Computed values

Within r2SCAN, Cd3Be2Se2Te3 (Imm2) (at 2 GPa) is found to have a computed E_gap of 1.41 eV.
Within SCAN, Mg2RbCsSb2 (P4mm) is found to have a computed E_gap of 1.31 eV.
Within LC-ωPBE, PdRb2F3Cl (Amm2) is found to have a computed E_gap of 9.43 eV.
MgCdSn2O6 (R3) was studied in B3PW91, where its computed E_gap equals 3.42 eV.
CdSrCs2Cl6 (Fm-3m) was studied in PBEsol, where its computed E_gap equals 4.20 eV.
GaCdKTe3 (P1) was studied in TPSSh, where its computed E_gap equals 1.03 eV.
Zn2CuLa (R3m) was studied in HSE06, where its computed E_gap equals 0.00 eV.
ZnRh2Hf (P4/mmm) was studied in PBEsol, where its computed E_gap equals 0.00 eV.
Hg4Be2TeSe5 (Cm) was studied in r2SCAN, where its computed E_gap equals 0.54 eV.
Within PBEsol+DMFT, Pt10WCr (I4/mmm) is found to have a computed E_gap of 0.00 eV.
Within rVV10, WTaSe3S (Pm) (-0.75% biaxial strain in the (001) plane) is found to have a computed E_gap of 0.00 eV.
AgScSr2O4 (P4/mmm) was studied in HSE06, where its computed E_gap equals 3.23 eV.
LaAcCs2Se2S2 (P2/m) was studied in B3PW91, where its computed E_gap equals 3.58 eV.
ThCaRb2O4 (P2/m) (+3.6% biaxial strain in the (010) plane) was studied in HSE06, where its computed E_gap equals 4.28 eV.
Within LDA, CsMgAuSe2 (Cmme) is found to have a computed E_gap of 2.08 eV.
SnZrC2 (P3m1) was studied in PBEsol, where its computed E_gap equals 1.47 eV.
CdZn4Se4Te (R3m) (at 0.5 GPa) was studied in r2SCAN, where its computed E_gap equals 0.26 eV.
Within B3PW91, Cs2TeBr6 (I4/mmm) is found to have a computed E_gap of 3.21 eV. Experiment gives Cs2TeBr6 (Fm-3m) an optical gap of 2.2 eV (optical).
Within HSE06, NiTaGe (P6_3mc) is found to have a computed E_gap of 0.00 eV.
Within rSCAN, AlMg2B6 (R-3m) is found to have a computed E_gap of 0.00 eV.
Within PBEsol, MgS2 (Pa-3) (+2% biaxial strain in the (001) plane, other dimensions held) is found to have a computed E_gap of 2.26 eV.
WRb3O3F3 (R3) was studied in HISS, where its computed E_gap equals 6.94 eV.
Within SCAN+rVV10, HP3-SiS2 (+1.12% shear strain between [110] and [001]) is found to have a computed E_gap of 3.35 eV.
ZrMo2O8 (Pmn21) (+1% uniaxial strain along [001]) was studied in DD-RSH-CAM, where its computed E_gap equals 6.44 eV.
Within HSE06, ZrC (P6/mmm) is found to have a computed E_gap of 0.00 eV.
ZrTi4S5Se5 (P3m1) (on the lattice of Hf4ZrS5Se5) was studied in LDA, where its computed E_gap equals 0.00 eV.
Within HSE12s, ordered In0.2Ga0.8Sb (R3m) (at 3 GPa) is found to have a computed E_gap of 0.82 eV.
Fr2MoCuI6 (Fm-3m) was studied in HSE06 (remark: not the ground state), where its computed E_gap equals 1.43 eV.
BeCsBr2Cl (Cmc2_1) was studied in MS2, where its computed E_gap equals 5.58 eV.
Mn3Mg3Se4Te2 (P3m1) (on the lattice of Mg3Zn3Se4Te2) was studied in PBEsol+DMFT, where its computed E_gap equals 1.66 eV.
Within HSE06, hexagonal CrSi2 (-2% biaxial strain in the (0001) plane) is found to have a computed E_gap of 1.43 eV. In experiments on unstrained CrSi2 (P6222), the band gap is 0.3 eV (300 K).
Cr2O (P-3m1) was studied in PBEsol+DMFT (remark: not the ground state), where its computed E_gap equals 0.00 eV.